compound & space group & case & method & remark & result & experiment \\
\hline
TiPtSi & Pnma & biaxial ε∥ = -1%, (010) plane & GGA-PBEsol & - & V/N 14 A^3/atom & - \\
hexagonal Ag2O & P-3m1 & +4.5% biaxial strain in the (0001) plane & PBEsol+SOC & - & DOS near EF (about ±0.2 eV) 0.555 states/eV per atom; mean carrier speed at the Fermi energy 4.044 10⁵ m/s & - \\
ordered SnS₁.₅Se₀.₅ & P3m1 & - & PBEsol+D3 & - & me* 0.32 m0 & - \\
CdSnSSe & P4/mmm & - & MS2 & - & calculated band-gap energy 0.0 eV & - \\
ordered W₀.₅Mo₀.₅Co₃ & P6̄m2 & +3% [112̄0] uniaxial strain & EAM (force field) & - & V/N 12 A^3/atom & - \\
LiOsCa2O6 & Fm-3m & at 6 GPa & GGA-PBE & - & V/N 11 A^3/atom & - \\
cubic Heusler Ni₂MnGa & - & biaxial ε∥ = +1%, (001) plane & GGA-PBE & - & DOS near EF (about ±0.2 eV) 0.693 states/eV per atom; mean carrier speed at the Fermi energy 4.159 10⁵ m/s; near-EF spin polarization -33.13 %; highest spin moment of any atom 3.302 μB; total energy per atom referenced to zero strain -0.002 meV per atom; average in-plane stress (tensile positive) 0.057 GPa & unstrained Ni2MnGa (L2_1, Fm-3m): ordered moment = 2.74 μB (for Mn, extrapolated to 0 K by fit, polarised neutron scattering) \\
GeSe & - & sheet & GGA-PBEsol & - & E_vac − E_CBM 3.4 eV & - \\
ordered In₀.₁₂₅Ga₀.₃₇₅Al₀.₅N & Cm & +0.5% [001] uniaxial strain & PET-OMAD-S (machine-learned potential) & - & total energy per atom referenced to zero strain 0.227 meV per atom; longitudinal stress in uniaxial tension (+) or compression (−) 1.289 GPa & - \\
ordered Ge₀.₇₅Si₀.₂₅ & P3m1 & +1.5% equibiaxial strain in (0001), other strain components zero & PET-OMat-S (machine-learned potential) & without LO-TO splitting & maximum zone-center phonon frequency (no LO-TO splitting) 373 cm-1 & - \\
TlGaO₂ & Fd3̄m & P = 5 GPa & r²SCAN & - & unit-cell parameter a 8.192 angstrom; mass density 7.397 g/cm^3; mean nearest-neighbour distance 2.179 angstrom; average distance from the Tl site to its 20 nearest neighbors 3.457 angstrom & - \\
CuBiNCl & R3m & - & WC & doubtful: the gap is so narrow that the bands may be inverted & me* 0.29 m0 & - \\
PbO & - & sheet, -2% biaxial strain in its plane & HSE06@PBE & - & calculated minimum direct band gap 3.702 eV & - \\
Al₂TaCo₃ & Cm & - & GGA-PBEsol & - & mass density 9.129 g/cm^3; mean nearest-neighbour distance 2.437 angstrom; unit-cell parameter a 10.72 angstrom; b-axis lattice constant 3.673 angstrom; unit-cell edge length c 7.613 angstrom; conventional unit-cell parameter β 91.22 deg & - \\
1T-PtTe₂ & - & - & PBE+D3(BJ) & - & V/N 24 A^3/atom & volume = 24.43 Å³/atom (diffraction) \\
TiSi & Cmmm & relaxed from orthorhombic Amm2 & SCAN & - & DOS near EF (about ±0.2 eV) 0.495 states/eV per atom & - \\
Cd2ZnSeTe2 & Imm2 & +1% biaxial strain in the (100) plane & Stillinger-Weber (force field) & - & total energy per atom referenced to zero strain 1.593 meV per atom; average in-plane stress (tensile positive) 0.847 GPa & - \\
AuScCl4 & C2/m & at 3 GPa & PBE+D3(BJ) & - & frequency of the lowest Γ-point optical mode (negative values denote imaginary frequencies) -65.82 cm-1 & - \\
Zn₂Sn₂GeO₈ & C2/m & with the lattice vectors of Cd₂Sn₂GeO₈ & TPSS & - & me* 0.17 m0 & - \\
ZnH₂O₂ & - & atomically thin sheet & GGA-PBEsol & doubtful & hole eff. mass (directional harmonic avg.) 1.247 m0 & - \\
monoclinic InSe & - & - & LDA (VWN) & - & calculated minimum direct band gap 0.886 eV & InSe (rhombohedral, R3m): smallest direct gap = 1.35 eV \\
LiLa4AuO8 & Cmmm & - & vdW-DF-cx & - & me* 0.58 m0 & - \\
CuInSiO₄ & I2₁2₁2₁ & P = 3 GPa & r²SCAN & - & unit-cell parameter a 5.978 angstrom; b-axis lattice constant 6.972 angstrom; unit-cell edge length c 7.724 angstrom; mass density 5.581 g/cm^3; mean nearest-neighbour distance 1.752 angstrom & - \\
RuAl2 & I4/mmm & at 8 GPa & MACE-MPA-0 (machine-learned potential) & without LO-TO splitting & maximum zone-center phonon frequency (no LO-TO splitting) 454 cm-1 & - \\